Computed values

C6H6AlIO2 (P-1)
functional: r²SCAN+D3(BJ)
remark: doubtful
direction-averaged hole mass m_h (harmonic mean): 2.592 m_e

DyCuOSe (P4/nmm, No. 129), -2.25% biaxial strain parallel to (100)
functional: r2SCAN
largest local magnetic moment (spin contribution): 4.806 μB

Co2Pt3Pd2 (C2/m, No. 12), magnetic ordering: ferromagnetic
functional: PBEsol
net magnetic moment μ: 0.79 μB per atom

tetragonal WO3 (P4/ncc), +1.5% uniaxial strain along [001], other dimensions held
functional: TPSSh
computed lowest direct band-gap energy E_dir: 1.774 eV
median optical transition energy E_med: 5.498 eV
lab value: unstrained WO3 (P21/c): smallest direct gap 3.5 eV (direct optical gap, photoelectrochemical)

Y3PdNiCuGa3 (P-6, No. 174)
functional: PBEsol
wavenumber of the lowest-lying optical phonon at the Brillouin zone centre (negative if imaginary): 102.4 cm^-1

TiNiAl6 (C2), -1.6% uniaxial strain along [100]
functional: MEAM (force field)
V/N: 15.2 Å^3/atom

chalcopyrite AgGaS2 (I-42d, No. 122)
functional: SCAN
V/N: 21.3 Å^3/atom
lab value: volume 21.15 Å³/atom (diffraction)

C6H6I2N2O (P-1, No. 2)
functional: DD-RSH-CAM
computed lowest direct band-gap energy E_dir: 4.227 eV

HfTaNb4B8 (C2/m, No. 12), +0.75% biaxial strain parallel to (001)
functional: PET-MAD-S 1.6 (machine-learned potential)
ΔE vs. the undeformed cell: 2.029 meV atom⁻¹
mean in-plane stress σ_∥ (positive = tensile): 4.061 GPa

MgPd2 (Pnma, No. 62)
functional: HISS
N(E) within ~0.4 eV of E_F: 0.162 states/eV per atom

V4N (Pm-3m, No. 221)
functional: r²SCAN+SOC
computed energy gap: 0.00 eV

Na4Cd4P2BiSb (Pm, No. 6), +1.12% shear, axes [100] and [010]
functional: BEEF-vdW
ΔE vs. the undeformed cell: 0.182 meV atom⁻¹
shear component of the stress tensor: 0.188 GPa

CrSbO4 (Cmmm, No. 65)
functional: LDA
computed energy gap: 0.00 eV

ordered HgS0.25Se0.5Te0.25 (R3m, No. 160), -0.75% biaxial strain parallel to (10-10)
functional: Stillinger-Weber (force field)
ΔE vs. the undeformed cell: 0.744 meV atom⁻¹
mean in-plane stress σ_∥ (positive = tensile): -0.553 GPa

Mn3Fe7Pt2Pd2 (P4mm, No. 99)
functional: PBEsol
remark: not the ground state; doubtful: the cells may be in different spin or electronic states, so their differences needn't come from the stated change
largest local magnetic moment (spin contribution): 2.997 μB

Pd4AgAu2 (C2/m)
functional: EAM (force field)
V/N: 15.6 Å^3/atom

Yb4Sb2O (I4/mmm)
functional: HSE06
mass density: 9.154 g/cc
avg. NN distance r_NN: 2.650 Å
lattice parameter a: 4.634 Å
c: 16.08 Å
mean bond length between the Sb site and its 9 nearest neighbours: 3.253 Å

Ta5W4Ni (P4/mmm, No. 123)
functional: PBEsol
V/N: 16.1 Å^3/atom

Pt5CuP (P4/mmm, No. 123)
functional: LDA
V/N: 14.4 Å^3/atom

LiH2I (P21/m)
functional: PET-MAD-S 1.6+D3(BJ) (machine-learned potential)
V/N: 18.8 Å^3/atom

Ca2GeSe4 (Cmmm, No. 65)
functional: HSEsol
computed energy gap: 0.35 eV

ordered AlP0.875As0.125 (Fmm2, No. 42)
functional: MS0
average electron effective mass: 0.33 m_e

RuAg2Cu3 (P3m1), +2.4% biaxial strain in the (0001) plane
functional: PBEsol
lattice parameter a: 2.743 Å
c: 12.91 Å
mass density: 10.02 g/cc
avg. NN distance r_NN: 2.594 Å
shortest Ag–X distance (X in the first shell): 2.700 Å
longest center-to-vertex distance in the Ag coordination polyhedron: 2.839 Å

MgTaRuCu (P42/mmc, No. 131)
functional: PBEsol
computed energy gap: 0.00 eV